optPBE-vdW predicts that ZnInAsTe (R3m, No. 160) has a volume of 30 Å³/atom.
r2SCAN meta-GGA gives LaIrSbO<sub>6</sub> (P312, No. 149) (biaxial ε<sub>∥</sub> = -3%, (0001) plane) a volume of 14 Å³/atom.
MACE-MPA-0 (machine-learned potential) gives Nb<sub>2</sub>MnFeIr<sub>2</sub>Al<sub>2</sub> (P-4m2, No. 115) (biaxial ε<sub>∥</sub> = -0.75%, (001) plane) a volume of 14 Å³/atom.
vdW-DF3-opt1 predicts that CaLaAu<sub>2</sub>Pb<sub>2</sub> (P-3m1, No. 164) has a volume of 25 Å³/atom.
GGA-PBEsol gives CuSiP<sub>2</sub> (I-42d, No. 122) (uniaxial strain ε = -2.4% along [100]) a volume of 18 Å³/atom.
OFR2 predicts that MoRuGe (P-6m2, No. 187) has a volume of 14 Å³/atom.
GGA-PBEsol gives Hf<sub>9</sub>Cd<sub>3</sub>CN<sub>2</sub> (P-3m1, No. 164) a volume of 17 Å³/atom.
r2SCAN meta-GGA gives GaB<sub>4</sub>AsSb<sub>4</sub> (Cm, No. 8) (biaxial ε<sub>∥</sub> = -1.2%, (001) plane) a volume of 19 Å³/atom.
DFT-LDA predicts that CoAuAgIn (I-4m2, No. 119) (under 6 GPa pressure) has a volume of 15 Å³/atom.
Measurements on NaAlSe2 (C2/c) find a volume of 24.88 Å³/atom (diffraction). HSE06 hybrid DFT predicts that NaAlSe<sub>2</sub> (P-3m1, No. 164) has a volume of 21 Å³/atom.
PET-OMat-S (machine-learned potential) gives Hf2PtSi2 (C2/m) a volume of 17 Å³/atom.
HSEsol gives SrCu (P6<sub>3</sub>/mmc, No. 194) a volume of 31 Å³/atom.